DFT-PBE gives rhombohedral Zn₃Mg₂O₅ [R3m, #160] a volumetric mass density of 4.378 g/cm^3, a mean nearest-neighbour distance of 1.996 Å, a cell length a of 3.269 Å, a lattice constant c of 39.93 Å and a mean bond length between the Mg site and its 4 nearest neighbours of 1.993 Å.
HSE06@PBE gives defect chalcopyrite zinc aluminum selenide ([001] axis strained uniaxially by -1%) a calculated E_gap of 3.0 eV. When ZnAl2Se4 (I-4) is measured, the band gap is 3.52 eV (at 13 K, by optical spectroscopy, on a single crystal).
DFT-PBEsol predicts that cubic CsSnBr3 [Pm-3m] has a cell length a of 5.783 Å, a volumetric mass density of 4.218 g/cm^3 and a mean nearest-neighbour distance of 3.131 Å. Experimentally, it has a = 5.804 Å (powder, 300 K).
DFT-PBE predicts that monoclinic VTiHf₂O₈ [P2/m, #10] (+3% shear, axes [001] and [010]) has a largest on-site spin moment of 0.998 μB, a strain energy of 3.595 meV per atom and a shear component of the stress tensor of 3.309 GPa.
DFT-PBEsol predicts that HfZrSnO6 [P3m1] has a calculated direct band gap of 3.056 eV.
MACE-MPA-0 (machine-learned potential) gives InOH [Fddd] a bulk elastic modulus of 103 GPa.
GW (G0W0@PBE) predicts that 2H-tin disulfide [P3̄m1, #164] has a calculated E_gap of 2.1 eV. In the lab, it shows a band gap of 2.21 eV (single crystal, grown by chemical vapor transport).
PBE+U gives Mg2Cr3O8 [P63mc] a volume per atom of 11 A^3/atom.
DFT-PBEsol gives cubic Ga₄FeMgO₈ [F4̄3m, #216] (under 9 GPa) a cell length a of 8.246 Å, a volumetric mass density of 5.769 g/cm^3, a mean nearest-neighbour distance of 1.949 Å and a mean bond length between the Mg site and its 4 nearest neighbours of 1.936 Å.
PBE0@PBE gives LiAg7O4 [C2/m] a calculated E_gap of 2.2 eV.
DFT-PBEsol gives triclinic GeSnSi₄N₈ [P1, #1] ([100] axis strained uniaxially by -2.4%) a volume per atom of 11 A^3/atom.
MACE-MPA-0 (machine-learned potential) predicts that a sheet of MoS2 (-0.5% uniaxial strain along a shortest lattice vector) (remark: without LO-TO splitting) has a highest phonon wavenumber at q = 0 (without LO–TO splitting) of 451 cm-1.